Simulation summary

Sc5SiTe5 (space group C2/m) / MACE-MPA-0 (machine-learned potential) / mean atomic volume: 26.8 A^3/atom
tetragonal Na2K2SSe (space group P4mm), neutral K monovacancy (13-fold site), 24 atoms/cell / r2SCAN+D4 / total magnetization of the cell: 1 μB / highest spin magnetic moment among all atomic sites: 0.159 μB
L12 MnNi3 (space group Pm-3m) / PBEsol+DMFT / largest long-lived d-shell local moment in the paramagnetic state: 3.442 μB / maximum instantaneous local moment of a d shell: 3.622 μB
monoclinic yttrium bismuth telluride Y3BiTe2 (space group C2/m), La-for-Y substitution (site 2 of 2), site fraction 1/15 / BEEF-vdW / near-Fermi-level density of states (DOS, window half-width ≈ 0.4 eV): 0.481 states/eV per atom
cubic ZnO (zinc(II) oxide) (space group F-43m), Br-for-O substitution, site fraction 1/16 / MACE-MPA-0+D3(BJ) (machine-learned potential) / ΔE_sub: 2.24 eV
monoclinic Nb4Mo8Ir3Rh intermetallic (space group Cm) / PBEsol / near-Fermi-level density of states (DOS, window half-width ≈ 0.4 eV): 1.043 states/eV per atom / highest zone-center phonon frequency of the computed cell: 308.1 cm^-1 / enthalpy of mixing ΔH_mix from the Ama2 end members NbMo2Ir and NbMo2Rh: -0.632 meV atom⁻¹
Zr3Sc5Pb8 (space group Cm) / r2SCAN / mean bond length at the Sc site for 5-fold coordination: 2.987 Å / mean bond length at the Zr site for 5-fold coordination: 3.001 Å
PbCd2Hg2Se5 (space group P1) / PBEsol / unit-cell edge length a: 4.359 Å / cell length b: 6.175 Å / c: 11.80 Å
triclinic Sb2SeTe2 (space group P-1), Cl-for-Se substitution (6-fold site), site fraction 1/6 / r2SCAN+D4 (remark: doubtful: it includes the strain energy of another functional's geometry) / ΔE_sub: -0.19 eV
tetragonal palladium cadmium phosphide Pd5CdP (space group P4/mmm), S-for-P substitution, site fraction 1/4 / r2SCAN / ΔE_sub: 1.00 eV
ZrTi3V8 (space group P3m1), Ta substituting for Ti (next to 1 Ti, 12 V and 3 Zr), 1 in 9 / optPBE-vdW (remark: doubtful: it includes the strain energy of another functional's geometry) / ΔE_sub: -0.39 eV
tetragonal Pt2AuGa2 intermetallic (space group P4/mbm) / PET-MAD-S 1.6 (machine-learned potential) (remark: without LO-TO splitting) / highest-frequency Γ mode without LO–TO splitting: 233 cm^-1
monoclinic Al2Cu2Se3Te (space group C2), Ag-for-Cu substitution, doped with 25% silver / evGW@r2SCAN / theoretical largest Eg near the Fermi energy: 2.007 eV / theoretical energy gap between occupied and unoccupied states: 2.007 eV
Mn3Co3Si2 (space group R3m), (11-20) surface, 3.9 Å film / HSE03 (remark: doubtful: it includes the strain energy of another functional's geometry) / surface energy σ: 1.40 J/m²
tetragonal TiNbMo6 intermetallic (space group P4/mmm) / PBEsol / mean atomic volume: 15.5 A^3/atom
Ni3CuAl6 (space group P3m1), Ga substituting for Al (site 1 of 6), 4.17% Ga / vdW-DF-cx / near-Fermi-level density of states (DOS, window half-width ≈ 0.4 eV): 0.227 states/eV per atom
hexagonal MnFeCo6Ni6 intermetallic (space group P-6) / r2SCAN / near-Fermi-level density of states (DOS, window half-width ≈ 0.4 eV): 0.751 states/eV per atom / spin polarization P close to the Fermi level: -60.77 % / highest spin magnetic moment among all atomic sites: 3.444 μB / enthalpy of mixing ΔH_mix from the P63/m end members FeCo3Ni3 and MnCo3Ni3: -1.640 meV atom⁻¹
PtPd (space group P-6m2), (11-20) surface, 12.2 Å film / r2SCAN / electron work function: 5.06 eV
orthorhombic HfZrBi intermetallic (space group Pnma), Pb-for-Bi substitution, site fraction 1/8 / optB88-vdW (remark: doubtful: it includes the strain energy of another functional's geometry) / ΔE_sub: 0.46 eV
Ruddlesden-Popper ZrBa2O4 (100) surface (space group I4/mmm), 6.3 Å thick layer / r2SCAN / conduction band minimum below the vacuum level: 0.96 eV
trigonal zirconium sulfide Zr2S3 (space group P-31c), neutral Zr monovacancy (site 3 of 3), supercell of 40 atoms, under zirconium-rich conditions / PBEsol / formation enthalpy: 3.61 eV
rock-salt CaO (space group Fm-3m) / LDA / theoretical largest Eg near the Fermi energy: 3.388 eV / theoretical energy gap between occupied and unoccupied states: 3.388 eV; vs observed: band gap = 7.0 eV
tetragonal Au2Cu intermetallic (space group I4/mmm), Ga-for-Au substitution, site fraction 1/18 / HSEsol / near-Fermi-level density of states (DOS, window half-width ≈ 0.4 eV): 0.244 states/eV per atom
BaYAgTe3 (space group Cmcm), As substituting for Te (3-fold site), 1 in 18 / TM / theoretical largest Eg near the Fermi energy: 0.794 eV / theoretical energy gap between occupied and unoccupied states: 0.000 eV
tetragonal Zn2PBr (space group I-42d), neutral Zn monovacancy, 32 atoms/cell / r2SCAN / theoretical largest Eg near the Fermi energy: 2.072 eV / theoretical energy gap between occupied and unoccupied states: 2.072 eV
Y3Ni6Al2 (space group Im-3m), Hf substituting for Y, 1 in 12 / HSE06 / near-Fermi-level density of states (DOS, window half-width ≈ 0.4 eV): 0.426 states/eV per atom
monoclinic yttrium scandium gallium nitride YSc4GaN6 (space group P2/m), neutral N monovacancy (site 1 of 4), relative to the pure elements, supercell of 24 atoms / optB88-vdW (remark: doubtful: it includes the strain energy of another functional's geometry) / formation enthalpy: 2.97 eV
monoclinic Sn2GeS2Se4 (space group C2/m), two-dimensional crystal, 2-layer slab / SCAN+rVV10 / conduction band minimum below the vacuum level: 5.52 eV
trigonal zirconium titanium carbide ZrTi5C6 (space group P-3m1) / MS-B86bl / near-Fermi-level density of states (DOS, window half-width ≈ 0.4 eV): 0.147 states/eV per atom
monoclinic ZrMgLi2Se2S2 (space group P2/m) / r2SCAN / incompressibility: 52 GPa
orthorhombic HgCdOSe (space group Pca2_1) / r2SCAN+rVV10 / near-Fermi-level density of states (DOS, window half-width ≈ 0.4 eV): 0.244 states/eV per atom
trigonal potassium iron molybdenum oxide KFeMo2O8 (space group P-3), neutral Mo monovacancy, 36 atoms/cell / HSE06 / theoretical energy gap between occupied and unoccupied states: 2.647 eV / highest spin magnetic moment among all atomic sites: 4.179 μB